Simulation summary

tetragonal TlSc(AsO₄)₂ (I-4m2, tetragonal) was studied in r2SCAN+rVV10, where its energy of formation equals -1.82 eV/atom.
monoclinic Cs₂PdTe₂ (C2/m, monoclinic) was studied in HSEsol, where its energy of formation equals -0.99 eV/atom.
Within r²SCAN, trigonal Fe₂Sb (P-3m1, trigonal) is found to have an energy of formation of 0.09 eV/atom.
rhombohedral Pd₄Sb (R-3m, rhombohedral) was studied in r²SCAN, where its energy of formation equals -0.31 eV/atom.
Within r²SCAN, monoclinic KTaMoO₆ (Cc, monoclinic) is found to have an energy of formation of -2.58 eV/atom.
Within r²SCAN, cubic Laves phase ThIr₂ is found to have an energy of formation of -0.86 eV/atom. When it is measured, the formation enthalpy is -234 kJ/mol (give or take 0.035, by high-temperature direct synthesis calorimetry).
cubic HgAl₂O₄ (Fd-3m, cubic) was studied in r2SCAN+rVV10, where its energy of formation equals -2.43 eV/atom.
Within r²SCAN, Cs6Pd3C4 (R-3) is found to have an energy of formation of 0.01 eV/atom.